DFT results

IrPt<sub>4</sub>NiSi<sub>4</sub> [Pm] by PET-OMat-S (machine-learned potential) → volume 14.6 Å³/atom
ScPt<sub>2</sub>Zn [I-4m2] by SevenNet-0 (machine-learned potential) → volume 16.1 Å³/atom
Rh<sub>3</sub>Co<sub>7</sub> [Amm2] by r2SCAN meta-GGA → volume 11.9 Å³/atom
CuNi<sub>3</sub>V<sub>4</sub>O<sub>14</sub> [P1] by r2SCAN meta-GGA → volume 13.1 Å³/atom
ordered Sn<sub>0.6</sub>Si<sub>0.1</sub>Ge<sub>0.3</sub> [Imm2] by GFN1-xTB (tight binding) → volume 28.6 Å³/atom
YHBrI [P63mc] by r2SCAN+D3(BJ) → volume 24.4 Å³/atom
InGaPAs [P2221] by PET-OMAD-S (machine-learned potential) → volume 24.0 Å³/atom
IrSn<sub>2</sub>Pb<sub>2</sub> [Pnc2] by DFT (PBEsol) → volume 24.3 Å³/atom
ordered Al<sub>0.5</sub>Ga<sub>0.5</sub>NbO<sub>4</sub> [Cm] by DFT (PBEsol) → volume 12.1 Å³/atom
Ta<sub>3</sub>Ir<sub>3</sub>RuAl [I4/mmm] by DFT (PBEsol) → volume 15.0 Å³/atom
Co<sub>4</sub>CuPt<sub>3</sub>Ni<sub>6</sub> [P1] by MACE-MPA-0 (machine-learned potential) → volume 12.2 Å³/atom
LaCN<sub>2</sub>F [P2<sub>1</sub>/m] by HSE06 hybrid DFT → volume 13.5 Å³/atom
Al6N5P [R3] by PET-OMat-S+D3(BJ) (machine-learned potential) → volume 11.7 Å³/atom
Na<sub>2</sub>PtS<sub>2</sub> [Cmc2<sub>1</sub>] by SevenNet-l3i5 (machine-learned potential) → volume 20.7 Å³/atom
germanium carbide (GeC) [P-6m2] by PET-MAD-S 1.6 (machine-learned potential) → volume 12.1 Å³/atom
Ni<sub>2</sub>PtAuBi<sub>6</sub> [Pm] by r2SCAN meta-GGA → volume 24.1 Å³/atom
gallium tantalate (GaTaO<sub>4</sub>) [Pna2<sub>1</sub>] by DFT (PBEsol) → volume 10.7 Å³/atom
K<sub>2</sub>NaBi [P6<sub>3</sub>/mmc] by DFT (PBEsol) → volume 38.8 Å³/atom
CaBiSe<sub>2</sub>F [P4/nmm] by rev-vdW-DF2 → volume 23.9 Å³/atom
silver indium diselenide (AgInSe<sub>2</sub>) [R3m] by r2SCAN+D3(BJ) → volume 27.8 Å³/atom; vs experimental value: AgInSe2 (I-42d): volume 27.00 Å³/atom (diffraction)
Hf<sub>2</sub>VC<sub>3</sub> [P-3m1] by r2SCAN meta-GGA → volume 11.2 Å³/atom
Rh14SiGe [Fmm2] by GFN1-xTB (tight binding) → volume 14.2 Å³/atom
PtAu<sub>3</sub>Pd<sub>2</sub>Cu<sub>6</sub> [I4mm] by r2SCAN meta-GGA → volume 13.9 Å³/atom
Ge6Se5S [Imm2] by r2SCAN+rVV10 → volume 23.5 Å³/atom